Simulation summary

Q: What does r2SCAN meta-GGA give for the (010) facet of Ho2InSe (Cmcm, #63)?
A: The surface energy is 0.66 J/m².

In the lab, Zn3Ta2O8 (C2/c) shows a volume of 12.26 Å³/atom (diffraction).
Task: estimate the r2SCAN meta-GGA result for Zn3Ta2O8 (C2/c, #15).
Answer: volume 12.3 Å³ per atom

Task: estimate the r2SCAN meta-GGA result for V6GeSi (Pm-3).
Answer: density 6.48 g/cm³, energy above competing phases -1 meV/atom, cohesive energy 5.02 eV/atom and states at Fermi level 1.13 per eV per atom

Q: What does r2SCAN meta-GGA give for KNa2BN2 (I4/mmm)?
A: The volume is 15.1 Å³ per atom.

Experiment gives ZrB2 (P6/mmm) a formation enthalpy of -308.78 kJ/mol.
Task: estimate the r2SCAN meta-GGA result for AlB2-type ZrB2.
Answer: energy of formation -1.07 eV per atom

Task: estimate the r2SCAN meta-GGA result for the (110) facet of La3Al5O12 garnet.
Answer: surface energy 1.27 J/m²

Q: What does r²SCAN+rVV10 give for YCl (R-3m, #166)?
A: The volume is 27.7 Å³ per atom.

Task: estimate the DFT (PBEsol) result for the (211) surface of BaPdBi (Pnma).
Answer: surface energy 0.56 J/m²

Q: What does the study of adsorption in HSE06 (starting from r²SCAN+rVV10's structures) give for the (100) facet of kesterite Ag2ZnSnTe4?
A: The adsorption energy of CO by HSE06 is -0.36 eV.

Q: What does HSE06 hybrid DFT give for Bi3PtGe6O18 (P1, #1)?
A: The theoretical band gap is 2.66 eV.

Q: What does r2SCAN meta-GGA give for M'-type TbTaO4?
A: The energy of formation is -3.58 eV per atom.

Task: estimate the r²SCAN+rVV10 result for Ag2S (P2_12_12_1, #19).
Answer: bulk modulus 87 GPa

Q: What does r2SCAN meta-GGA give for monoclinic Li2SnO3 (C2/c)?
A: The electronic permittivity by r2SCAN is 3.41.

Task: estimate the r²SCAN+rVV10 result for the (101) facet of Hg7In32TcSe24 (P1, #1).
Answer: surface energy 0.44 J/m²

Q: What does r²SCAN+rVV10 give for Y2Cu2Zn (Immm)?
A: The theoretical band gap is 0.00 eV.

Task: estimate the r²SCAN+rVV10 result for Li2Mg3Si2 (R3m, #160).
Answer: density 1.87 g/cm³, energy above competing phases 7 meV/atom and cohesive energy 2.86 eV/atom